Within HSE06, CsAuC2 (P4/mmm) is found to have a lattice parameter a of 4.843 Å, a cell parameter along the c axis of 5.206 Å, a crystal density of 4.813 g/cc and a nearest-neighbor distance averaged over all atoms of 1.984 Å.

Ru5Pt (P-62m) was studied in r2SCAN, where its lattice parameter a equals 4.706 Å, its cell parameter along the c axis equals 4.304 Å, its crystal density equals 14.09 g/cc and its nearest-neighbor distance averaged over all atoms equals 2.658 Å.

Within r2SCAN, PtCuGa4 (P4/mmm) is found to have a lattice parameter a of 4.148 Å, a cell parameter along the c axis of 5.810 Å, a crystal density of 8.929 g/cc and a nearest-neighbor distance averaged over all atoms of 2.510 Å.

CdI2-type HfS2 (under 4.5 GPa pressure) was studied in r2SCAN+D3(BJ), where its lattice parameter a equals 3.559 Å, its cell parameter along the c axis equals 5.522 Å, its crystal density equals 6.651 g/cc, its nearest-neighbor distance averaged over all atoms equals 2.510 Å, its d_min(S–first shell) equals 2.510 Å and its d_max from S to its first coordination shell equals 2.510 Å. Experimentally, HfS2 (1T layered, P-3m1) at ambient pressure has a = 3.63, c = 5.86 Å. Experimentally, HfS2 (P-3m1) at ambient pressure has a density of 6.03 g/cm³.

Within r2SCAN, CrRh4CuGa2 (P4/mmm) (at 5 GPa) is found to have a lattice parameter a of 4.173 Å, a cell parameter along the c axis of 5.963 Å, a crystal density of 10.66 g/cc, a nearest-neighbor distance averaged over all atoms of 2.564 Å, a d_min(Cu–first shell) of 2.566 Å and a d_max from Cu to its first coordination shell of 2.566 Å.

MgSO4 (I-4) (+0.5% uniaxial strain along [001]) was studied in HSE06, where its lattice parameter a equals 5.239 Å, its cell parameter along the c axis equals 7.692 Å, its crystal density equals 1.893 g/cc, its nearest-neighbor distance averaged over all atoms equals 1.536 Å, its d_min(O–first shell) equals 1.458 Å and its d_max from O to its first coordination shell equals 1.458 Å. When unstrained MgSO4 (Cmcm) is measured, the density is 2.93 g/cm³.

B-Ta2O5 (-0.5% equibiaxial strain in (001)) was studied in r2SCAN, where its lattice parameter a equals 12.76 Å, its unit-cell edge length b equals 4.843 Å, its cell parameter along the c axis equals 5.555 Å, its crystal density equals 8.807 g/cc, its nearest-neighbor distance averaged over all atoms equals 1.888 Å and its d_min(O–first shell) equals 1.835 Å. In experiments on Ta2O5 (C2/c), a = 12.785, b = 4.854, c = 5.528 Å (X-ray powder diffraction, on the paper's own axes). In experiments on unstrained Ta2O5 (rhombic), the density is 8.2 g/cm³.

ordered MgSe0.5Te0.5 (I-42d) was studied in r2SCAN, where its lattice parameter a equals 6.204 Å, its cell parameter along the c axis equals 12.35 Å, its crystal density equals 3.565 g/cc, its nearest-neighbor distance averaged over all atoms equals 2.637 Å, its d_min(Mg–first shell) equals 2.588 Å and its d_max from Mg to its first coordination shell equals 2.784 Å.